[HSE06@PBE] BiAlO3 [R-3c]: computed minimum direct band gap = 3.671 eV
[HSE06@PBE] hexagonal Zr₂N₂S [P6₃/mmc], uniaxial [11̄00] strain of +1.5%: computed minimum direct band gap = 2.777 eV
[GW (G₀W₀@PBE)] cristobalite-type AlPO₄ [I4̄]: computed minimum direct band gap = 8.731 eV
[GW (G₀W₀@PBE)] monoclinic BiSbSe₂Te [P2/m]: computed minimum direct band gap = 0.524 eV [experimental value: BiSbSe2Te (tetradymite solid solution, R-3m): band gap 0.3 eV (77 K, scanning tunneling spectroscopy)]
[HSE03] trigonal Si₃As₄ [P31c]: computed minimum direct band gap = 0.597 eV
[HSE06] cubic K₆NI₃ [Fm3̄m], using the Tl₆NI₃ cell parameters: computed minimum direct band gap = 0.670 eV
[PBEsol] h-BN [P63/mmc], -4.5% biaxial strain in the (0001) plane, other dimensions held: computed minimum direct band gap = 3.884 eV [experimental value: BN (hexagonal (layered), P63/mmc): smallest direct gap 6.42 eV (film, 300 K, photocurrent excitation spectroscopy)]
[optB88-vdW] rhombohedral LiSbF₆ [R3̄]: computed minimum direct band gap = 4.185 eV
[GW (G₀W₀@PBE)] cubic ZrO2 [Fm-3m]: computed minimum direct band gap = 5.053 eV [experimental value: ZrO2 (monoclinic, P21/c): smallest direct gap 5.3 eV (electron energy loss spectroscopy)]
[HSE06@PBE] tetragonal ordered AlP₀.₅As₀.₅ [P4̄m2], uniaxial [110] strain of +2%: computed minimum direct band gap = 2.056 eV
[GW (G₀W₀@PBE)] Al3P2As [P3m1]: computed minimum direct band gap = 3.165 eV
[HSE06@PBE] orthorhombic In₂AlGaP₃As [Pmm2], pressure: 3 GPa: computed minimum direct band gap = 1.824 eV
[HSE06@PBE] tetragonal MgSn₅O₆ [P4mm]: computed minimum direct band gap = 2.135 eV
[PBEsol] rhombohedral InAlO₃ [R32], biaxially strained by -2.25% in the (112̄0) plane: computed minimum direct band gap = 2.590 eV
[HSE06@PBE] Y3TaO7 [Cmmm], on the lattice of La3TaO7: computed minimum direct band gap = 5.146 eV
[LDA] B1 CsCl: computed minimum direct band gap = 4.655 eV [experimental value: CsCl (CsCl type, Pm-3m): band gap 8.3 eV (mostly low-temperature values)]
[HSE06] Ge2SbGaS5 [P3m1]: computed minimum direct band gap = 0.827 eV
[GLLB-SC] CaCl2-type CaBr₂ [Pnnm]: computed minimum direct band gap = 8.240 eV
[HSE06@PBE] Si2GeO6 [C222], -1.2% biaxial strain in the (100) plane: computed minimum direct band gap = 6.500 eV
[HSEsol] rhombohedral AgAlSSe [R3m]: computed minimum direct band gap = 0.374 eV
[r2SCAN] h-MgO [P63/mmc], started as wurtzite: computed minimum direct band gap = 4.161 eV [experimental value: MgO (magnesia, Fm-3m): band gap 7.8 eV]
[HSE06] Pt₃SSe₅, 2D sheet, using the Sn₃SSe₅ cell parameters: computed minimum direct band gap = 1.966 eV
[HSEsol] tetragonal ordered Sn₀.₂₅Si₀.₂₅Ge₀.₅ [P4̄m2] (remark: doubtful: the step to a band edge, which was taken from another method's bands, may not hold here): computed minimum direct band gap = 0.649 eV
[HSE06@PBE] monoclinic GaAl₃PAs₃ [Pm]: computed minimum direct band gap = 2.030 eV
[PW91] rhombohedral ordered ZnS₀.₅Se₀.₅ [R3m]: computed minimum direct band gap = 1.311 eV
[GW (G₀W₀@PBE)] cinnabar-type HgSe: computed minimum direct band gap = 1.147 eV [experimental value: HgSe (F-43m): band gap 0.0 eV (zero-gap material)]
[r2SCAN+SOC] cubic Cs₂LiInCl₆ [Fm3̄m], pressure: 1.5 GPa: computed minimum direct band gap = 3.565 eV
[HSE06@PBE] trigonal ordered MgBr₁.₅I₀.₅ [P3m1], uniaxial [112̄0] strain of -1.5%: computed minimum direct band gap = 3.890 eV
[HSE06@PBE] monoclinic MgSnSi₂O₇ [C2]: computed minimum direct band gap = 5.093 eV
[rev-vdW-DF2] rhombohedral Ga₂PBr [R3m]: computed minimum direct band gap = 1.474 eV
[PBE+D3(BJ)] rhombohedral ordered In₀.₅Al₁.₅O₃ [R3], biaxially strained by -1.5% in the (112̄0) plane: computed minimum direct band gap = 3.912 eV
[HSE06@PBE] CuAu-ordered GaP₀.₅As₀.₅: computed minimum direct band gap = 1.588 eV [experimental value: GaP0.5As0.5 (alloy, F-43m): smallest direct gap 2.04 eV (polycrystal, 1e+17 carriers per cm³, 300 K, electroreflectance)]